DyAgCu4 in F-43m, +1% biaxial strain in the (111) plane
functional: GGA-PBEsol
a: 7.054 Å
volumetric mass density: 9.927 g/cm^3
mean NN distance: 2.606 Å
distance from silver to the closest atom in its first coordination shell: 2.884 Å
maximum distance from Ag to its first-shell neighbors: 3.065 Å
perpendicular strain ε$_⊥$ along the (111) normal: -0.970 %
experiment: unstrained DyAgCu4 (AuBe5 type, F-43m): a = 7.112 Å (powder, X-ray diffraction)

TaV8Mo in C2/m
functional: r²SCAN
a: 12.46 Å
lattice constant b: 4.273 Å
length of lattice vector c: 5.305 Å
volumetric mass density: 8.127 g/cm^3
mean NN distance: 2.530 Å
β angle of the conventional unit cell: 98.19 deg

CdZn3Se3Te in R3m
functional: GGA-PBEsol
a: 4.139 Å
length of lattice vector c: 40.70 Å
volumetric mass density: 5.553 g/cm^3
mean NN distance: 2.476 Å

luzonite (Cu$_3$AsS$_4$), at 3 GPa
functional: r²SCAN
a: 5.200 Å
length of lattice vector c: 10.36 Å
volumetric mass density: 4.670 g/cm^3
mean NN distance: 2.242 Å
distance from sulfur to the closest atom in its first coordination shell: 2.236 Å
maximum distance from S to its first-shell neighbors: 2.271 Å
experiment: Cu3AsS4 (luzonite, I-42m) at ambient pressure: a = 5.289, c = 10.44 Å, density = 4.4 g/cm³

Ta$_2$N in P$\bar{3}$1m, no. 162, +1.2% uniaxial strain along [1-100]
functional: r²SCAN
a: 5.334 Å
length of lattice vector c: 4.916 Å
volumetric mass density: 15.58 g/cm^3
mean NN distance: 2.146 Å
distance from tantalum to the closest atom in its first coordination shell: 2.130 Å
maximum distance from Ta to its first-shell neighbors: 2.173 Å
experiment: unstrained Ta2N (hexagonal): density = 15.8 g/cm³; unstrained Ta2N (β, P-31m): a = 5.285, c = 4.919 Å

alpha-KTe, at 0.5 GPa
functional: r²SCAN
a: 9.481 Å
mean bond length between the K site and its 6 nearest neighbours: 3.552 Å
experiment: KTe (P-62m) at ambient pressure: a = 9.664, c = 6.478 Å (diffraction)

NiPtFe$_2$N in P4/mmm, no. 123
functional: GGA-PBEsol
a: 3.795 Å
length of lattice vector c: 3.783 Å
volumetric mass density: 11.57 g/cm^3
mean NN distance: 2.051 Å
distance from nitrogen to the closest atom in its first coordination shell: 1.892 Å
maximum distance from N to its first-shell neighbors: 1.897 Å

ZrCaSiGeO$_7$ in P1, no. 1, -2.4% biaxial strain in the (001) plane
functional: HSE
a: 4.672 Å
lattice constant b: 5.460 Å
length of lattice vector c: 5.685 Å
volumetric mass density: 4.117 g/cm^3
mean NN distance: 1.756 Å
distance from calcium to the closest atom in its first coordination shell: 2.258 Å